[vdW-DF3-opt2] NaCl-type indium monotelluride: cell volume per atom = 30.2 Å³ per atom; vs lab value: volume = 29.22 Å³/atom (diffraction)
[DFT (r2SCAN)] Tl2Hg3S4 [C2/c, No. 15]: cell volume per atom = 26.9 Å³ per atom; vs lab value: volume = 25.07 Å³/atom (293 K, diffraction)
[r²SCAN+D4] Nb3Au [Pm-3n]: cell volume per atom = 17.7 Å³ per atom; vs lab value: volume = 17.73 Å³/atom (diffraction)
[PBE+U] DyNiSb [F-43m]: cell volume per atom = 21.6 Å³ per atom; vs lab value: volume = 20.92 Å³/atom (diffraction)
[rVV10] Na2SO3 (sodium sulfite) [P-3, No. 147]: cell volume per atom = 13.2 Å³ per atom; vs lab value: volume = 13.10 Å³/atom (diffraction)
[PBE0] Nb3Br8 [R-3m]: cell volume per atom = 29.0 Å³ per atom; vs lab value: volume = 25.64 Å³/atom (diffraction)
[revTPSS] YB6 (yttrium hexaboride) [Pm-3m, No. 221]: cell volume per atom = 9.7 Å³ per atom
[revPBE+D3] A-type Pr2O3 [P-3m1]: cell volume per atom = 15.9 Å³ per atom; vs lab value: Pr2O3 (P321): volume = 15.40 Å³/atom (diffraction)
[BEEF-vdW] MnNi [P4/mmm, No. 123]: cell volume per atom = 12.1 Å³ per atom; vs lab value: volume = 11.89 Å³/atom (diffraction)
[SCAN] zircon-type ytterbium orthovanadate: cell volume per atom = 12.7 Å³ per atom; vs lab value: volume = 12.87 Å³/atom (diffraction)
[PBE+D3] Pb2(VO)3(SeO3)5 [Pnma, No. 62] (remark: D3 may have made this false): cell volume per atom = 14.8 Å³ per atom; vs lab value: volume = 14.74 Å³/atom (293 K, diffraction)
[MACE-MPA-0 (a learned potential that was trained on PBE), at its own relaxed structure and not DFT's] B2 ScPt [Pm-3m]: cell volume per atom = 17.9 Å³ per atom; vs lab value: volume = 17.48 Å³/atom (diffraction)
[DFT (r2SCAN)] rhombohedral Bi2Te3 [R-3m]: cell volume per atom = 37.0 Å³ per atom; vs lab value: volume = 33.95 Å³/atom (diffraction)
[r²SCAN+D4] ZrTe3O8 [Ia-3]: cell volume per atom = 15.0 Å³ per atom; vs lab value: volume = 15.06 Å³/atom (293 K, diffraction)
[hybrid DFT (HSE06)] MnWO4 (manganese tungstate) [P2/c, No. 13]: cell volume per atom = 11.6 Å³ per atom; vs lab value: volume = 11.50 Å³/atom (diffraction)
[vdW-DF3-opt2] cubic Laves phase LuAl2 [Fd-3m]: cell volume per atom = 19.0 Å³ per atom
[rVV10] RbBO2 (rubidium metaborate) [R-3c, No. 167]: cell volume per atom = 16.0 Å³ per atom; vs lab value: volume = 16.12 Å³/atom (293 K, diffraction)
[DFT (LDA)] MnP-type PdGe [Pnma]: cell volume per atom = 15.4 Å³ per atom; vs lab value: volume = 15.75 Å³/atom (diffraction)
[RPBE] spinel nickel chromite [Fd-3m, No. 227]: cell volume per atom = 10.7 Å³ per atom; vs lab value: volume = 10.24 Å³/atom (302 K, diffraction)
[r²SCAN+D4] Ru3Sn7 [Im-3m, No. 229]: cell volume per atom = 20.6 Å³ per atom; vs lab value: volume = 20.46 Å³/atom (293 K, diffraction)
[HSEsol] ScCo2 [Fd-3m, No. 227]: cell volume per atom = 14.2 Å³ per atom; vs lab value: volume = 13.63 Å³/atom (diffraction)
[hybrid DFT (HSE06)] Li2MoO3(TeO3) [P2_1/c, No. 14]: cell volume per atom = 12.3 Å³ per atom; vs lab value: volume = 12.17 Å³/atom (293 K, diffraction)
[vdW-DF-cx] DyAs [Fm-3m]: cell volume per atom = 23.7 Å³ per atom; vs lab value: volume = 24.14 Å³/atom (diffraction)
[r²SCANh] B2 ScAg [Pm-3m, No. 221]: cell volume per atom = 19.9 Å³ per atom; vs lab value: volume = 19.86 Å³/atom (diffraction)